{"formula": "ScAgO3", "sg": "P63cm", "xc": "GGA-PBE", "lattice constant a [Å]": 6.196, "lattice constant c [Å]": 11.37, "density [g/cm³]": 5.291, "mean distance to the nearest neighbour [Å]": 2.061, "shortest distance from Sc to its first shell of neighbours [Å]": 2.094, "longest distance from Sc to its first shell of neighbours [Å]": 2.400}
{"formula": "CaMn3Al9", "sg": "C2/m", "xc": "GGA-PBE", "lattice constant a [Å]": 5.065, "lattice constant b [Å]": 12.76, "lattice constant c [Å]": 6.760, "β of the conventional cell [°]": 111.2}
{"formula": "orthorhombic Co2RuSi6", "sg": "Immm, #71", "xc": "GGA-PBEsol", "lattice constant a [Å]": 3.779, "lattice constant b [Å]": 5.587, "lattice constant c [Å]": 11.28, "density [g/cm³]": 5.400, "mean distance to the nearest neighbour [Å]": 2.319, "shortest distance from Ru to its first shell of neighbours [Å]": 2.426}
{"formula": "orthorhombic V2O5", "sg": "Pmmn, #59", "case": "-1% strain applied along the [100] axis", "xc": "LDA", "lattice constant a [Å]": 3.491, "lattice constant b [Å]": 11.69, "lattice constant c [Å]": 3.973, "density [g/cm³]": 3.726, "mean distance to the nearest neighbour [Å]": 1.687, "shortest distance from O to its first shell of neighbours [Å]": 1.592, "measured": "V2O5 (oP14, Pmmn): a = 11.52 Å (on the paper's own axes); unstrained V2O5 (Pmmn): density 3.357 g/cm³"}
{"formula": "trigonal Cd3S2Te", "sg": "P3m1, #156", "xc": "GGA-PBEsol", "lattice constant a [Å]": 4.271, "lattice constant c [Å]": 10.53, "density [g/cm³]": 5.282, "mean distance to the nearest neighbour [Å]": 2.568}
{"formula": "orthorhombic W3Nb", "sg": "Ama2, #40", "xc": "r²SCAN", "lattice constant a [Å]": 5.120, "lattice constant b [Å]": 7.212, "lattice constant c [Å]": 7.215, "density [g/cm³]": 16.07, "mean distance to the nearest neighbour [Å]": 2.621}
{"formula": "Ni2In3", "sg": "P-3m1", "case": "-2% biaxial strain in the (0001) plane", "xc": "GGA-PBE", "lattice constant a [Å]": 4.343, "lattice constant c [Å]": 5.438, "density [g/cm³]": 8.633, "mean distance to the nearest neighbour [Å]": 2.654, "shortest distance from Ni to its first shell of neighbours [Å]": 2.625, "longest distance from Ni to its first shell of neighbours [Å]": 2.950, "measured": "unstrained Ni2In3 (P-3m1): a = 4.39 Å (experimental value quoted from a crystallographic compilation)"}
{"formula": "monoclinic Pd5Pt3Ge8", "sg": "Pm, #6", "case": "under biaxial strain of +1% in the (100) plane", "xc": "GGA-PBE", "lattice constant a [Å]": 5.747, "lattice constant b [Å]": 3.715, "lattice constant c [Å]": 12.64, "density [g/cm³]": 10.45, "mean distance to the nearest neighbour [Å]": 2.514, "shortest distance from Pd to its first shell of neighbours [Å]": 2.508}
{"formula": "hexagonal PbAlAu2O4", "sg": "P-6m2, #187", "xc": "GGA-PBE", "lattice constant a [Å]": 3.184, "lattice constant c [Å]": 25.86, "density [g/cm³]": 10.12, "mean distance to the nearest neighbour [Å]": 2.078, "shortest distance from Al to its first shell of neighbours [Å]": 2.038, "longest distance from Al to its first shell of neighbours [Å]": 2.039}
{"formula": "TaCoAl", "sg": "Cmmm", "case": "at 1.5 GPa", "xc": "GGA-PBEsol", "lattice constant a [Å]": 3.791, "lattice constant b [Å]": 11.87, "lattice constant c [Å]": 3.686, "density [g/cm³]": 10.69, "mean distance to the nearest neighbour [Å]": 2.644, "shortest distance from Al to its first shell of neighbours [Å]": 2.644}
{"formula": "tetragonal TiZr2HfO8", "sg": "I-42m, #121", "case": "+1.6% strain applied along the [001] axis", "xc": "GGA-PBE", "lattice constant a [Å]": 5.052, "lattice constant c [Å]": 10.70, "density [g/cm³]": 6.527, "mean distance to the nearest neighbour [Å]": 1.985, "shortest distance from Ti to its first shell of neighbours [Å]": 1.860, "longest distance from Ti to its first shell of neighbours [Å]": 1.860}
{"formula": "orthorhombic Ru5Si3", "sg": "Pbam, #55", "case": "under biaxial strain of +1.6% in the (001) plane", "xc": "GGA-PBEsol", "lattice constant a [Å]": 5.291, "lattice constant b [Å]": 9.925, "lattice constant c [Å]": 3.957, "density [g/cm³]": 9.424, "mean distance to the nearest neighbour [Å]": 2.426, "shortest distance from Si to its first shell of neighbours [Å]": 2.395}
{"formula": "monoclinic GeSi5N8", "sg": "Pm, #6", "xc": "GGA-PBEsol", "lattice constant a [Å]": 7.678, "lattice constant b [Å]": 2.939, "lattice constant c [Å]": 7.701, "density [g/cm³]": 3.580, "mean distance to the nearest neighbour [Å]": 1.742, "β of the conventional cell [°]": 119.8}
{"formula": "tetragonal NbTiO4", "sg": "P-421m, #113", "xc": "GGA-PBE", "lattice constant a [Å]": 4.766, "lattice constant c [Å]": 6.020, "density [g/cm³]": 4.973, "mean distance to the nearest neighbour [Å]": 2.003, "shortest distance from Nb to another atom [Å]": 1.992}
{"formula": "face-centered cubic Au", "xc": "GGA-PBE", "lattice constant a [Å]": 4.155, "density [g/cm³]": 18.23, "mean distance to the nearest neighbour [Å]": 2.938, "measured": "a = 4.08 Å (fcc), density 19.3 g/cm³ (native gold)"}
{"formula": "hexagonal Pt6Ge2Si", "sg": "P-62m, #189", "case": "+1% strain applied along the [1-100] axis", "xc": "LDA", "lattice constant a [Å]": 6.629, "lattice constant c [Å]": 3.507, "density [g/cm³]": 16.84, "mean distance to the nearest neighbour [Å]": 2.461, "shortest distance from Ge to its first shell of neighbours [Å]": 2.432, "longest distance from Ge to its first shell of neighbours [Å]": 2.727}
{"formula": "orthorhombic GaInSe2", "sg": "I222, #23", "case": "under biaxial strain of +1.5% in the (001) plane", "xc": "r²SCAN", "lattice constant a [Å]": 6.657, "lattice constant b [Å]": 8.060, "lattice constant c [Å]": 7.932, "density [g/cm³]": 5.345, "mean distance to the nearest neighbour [Å]": 2.687, "shortest distance from Ga to its first shell of neighbours [Å]": 2.444}
{"formula": "tetragonal CrRuCa2O6", "sg": "P4/mmm, #123", "xc": "PBE+U", "lattice constant a [Å]": 3.877, "lattice constant c [Å]": 7.823}
{"formula": "hexagonal Hf3P2S3", "sg": "P-62m, #189", "case": "under biaxial strain of +1% in the (0001) plane", "xc": "GGA-PBE", "lattice constant a [Å]": 7.184, "lattice constant c [Å]": 3.548, "density [g/cm³]": 7.263, "mean distance to the nearest neighbour [Å]": 2.582, "shortest distance from Hf to its first shell of neighbours [Å]": 2.502, "longest distance from Hf to its first shell of neighbours [Å]": 2.822}
{"formula": "CuPt-type Ga2AsSb", "case": "-3% strain applied along the [1-100] axis", "xc": "GGA-PBE", "lattice constant a [Å]": 4.152, "lattice constant c [Å]": 20.85, "density [g/cm³]": 5.274, "mean distance to the nearest neighbour [Å]": 2.526, "shortest distance from Ga to its first shell of neighbours [Å]": 2.486, "longest distance from Ga to its first shell of neighbours [Å]": 2.688}
{"formula": "trigonal InAgBr2", "sg": "P-3m1, #164", "case": "under biaxial strain of +3% in the (0001) plane", "xc": "GGA-PBE", "lattice constant a [Å]": 4.451, "lattice constant c [Å]": 7.252, "density [g/cm³]": 5.104, "mean distance to the nearest neighbour [Å]": 3.064, "shortest distance from Br to its first shell of neighbours [Å]": 2.971, "longest distance from Br to its first shell of neighbours [Å]": 2.971}
{"formula": "w-BN", "case": "under biaxial strain of +0.8% in the (11-20) plane", "xc": "GGA-PBEsol", "lattice constant a [Å]": 2.557, "lattice constant c [Å]": 4.239, "density [g/cm³]": 3.451, "mean distance to the nearest neighbour [Å]": 1.563, "shortest distance from N to its first shell of neighbours [Å]": 1.563, "longest distance from N to its first shell of neighbours [Å]": 1.588, "measured": "unstrained BN (wurtzite, P63mc): a = 2.549 Å (ceramic, X-ray diffraction), density 3.48 g/cm³ (300 K)"}
{"formula": "Mn2CoNiGe2", "sg": "P-6m2", "case": "-0.5% biaxial strain in the (0001) plane", "xc": "GGA-PBEsol", "lattice constant a [Å]": 4.006, "lattice constant c [Å]": 5.110, "density [g/cm³]": 8.718, "mean distance to the nearest neighbour [Å]": 2.388, "shortest distance from Mn to its first shell of neighbours [Å]": 2.539, "longest distance from Mn to its first shell of neighbours [Å]": 2.646}
{"formula": "tetragonal Sn2KCl5", "sg": "I4/mcm, #140", "xc": "GGA-PBE", "lattice constant a [Å]": 8.111, "lattice constant c [Å]": 14.43, "density [g/cm³]": 3.176, "mean distance to the nearest neighbour [Å]": 2.765, "shortest distance from K to its first shell of neighbours [Å]": 3.467, "longest distance from K to its first shell of neighbours [Å]": 3.606}
{"formula": "trigonal Mo3WN4", "sg": "P-3m1, #164", "case": "-1.5% strain applied along the [0001] axis", "xc": "r²SCAN", "lattice constant a [Å]": 2.857, "lattice constant c [Å]": 11.30, "density [g/cm³]": 10.97, "mean distance to the nearest neighbour [Å]": 2.155, "shortest distance from N to its first shell of neighbours [Å]": 2.133, "longest distance from N to its first shell of neighbours [Å]": 2.202}
{"formula": "rocksalt CrN", "sg": "Fm-3m, #225", "case": "-1% strain applied along the [111] axis", "xc": "GGA-PBE", "remark": "not the ground state", "lattice constant a [Å]": 4.145, "density [g/cm³]": 6.155, "mean distance to the nearest neighbour [Å]": 2.073, "shortest distance from N to its first shell of neighbours [Å]": 2.073, "longest distance from N to its first shell of neighbours [Å]": 2.073, "mean transverse strain [%]": 0.286, "measured": "unstrained CrN (NaCl type, Fm-3m): density 6.1 g/cm³ (X-ray density, X-ray powder diffraction); unstrained CrN (cubic B1 rocksalt, paramagnetic, Fm-3m): a = 4.14 Å (300 K)"}
{"formula": "tetragonal SnHf2SiO8", "sg": "I-4m2, #119", "xc": "GGA-PBE", "lattice constant a [Å]": 6.771, "lattice constant c [Å]": 6.422, "density [g/cm³]": 7.125, "mean distance to the nearest neighbour [Å]": 1.853, "shortest distance from Si to its first shell of neighbours [Å]": 1.658, "longest distance from Si to its first shell of neighbours [Å]": 1.658}
{"formula": "beta-WB", "sg": "Cmcm", "case": "+0.75% uniaxial strain along [001]", "xc": "r²SCAN", "lattice constant a [Å]": 3.159, "lattice constant b [Å]": 8.440, "lattice constant c [Å]": 3.123, "density [g/cm³]": 15.53, "mean distance to the nearest neighbour [Å]": 2.103, "shortest distance from B to its first shell of neighbours [Å]": 1.876, "measured": "WB (oC8, Cmcm): a = 3.19 Å (on the paper's own axes); unstrained WB (orthorhombic high-temperature form, Cmcm): density 15.73 g/cm³"}
{"formula": "monoclinic GaAl2InPAs3", "sg": "Pm, #6", "xc": "GGA-PBEsol", "lattice constant a [Å]": 5.697, "lattice constant b [Å]": 4.039, "lattice constant c [Å]": 8.113, "density [g/cm³]": 4.396, "mean distance to the nearest neighbour [Å]": 2.435, "β of the conventional cell [°]": 90.08}
{"formula": "In3GaSe2S2", "sg": "P3m1", "case": "+1.5% biaxial strain in the (0001) plane", "xc": "PBE+D3(BJ)", "lattice constant a [Å]": 3.945, "lattice constant c [Å]": 16.13, "density [g/cm³]": 4.861, "mean distance to the nearest neighbour [Å]": 2.567, "shortest distance from Se to its first shell of neighbours [Å]": 2.533, "longest distance from Se to its first shell of neighbours [Å]": 2.642}
{"formula": "rhombohedral NbTaCSi", "sg": "R3m, #160", "xc": "r²SCAN", "lattice constant a [Å]": 3.170, "lattice constant c [Å]": 19.48, "density [g/cm³]": 9.224, "mean distance to the nearest neighbour [Å]": 2.319}
{"formula": "trigonal MoWS3Se", "sg": "P3m1, #156", "case": "under biaxial strain of +3% in the (0001) plane", "xc": "PBE+D3(BJ)", "lattice constant a [Å]": 3.276, "lattice constant c [Å]": 12.15, "density [g/cm³]": 6.689, "mean distance to the nearest neighbour [Å]": 2.447, "shortest distance from W to its first shell of neighbours [Å]": 2.435, "longest distance from W to its first shell of neighbours [Å]": 2.435}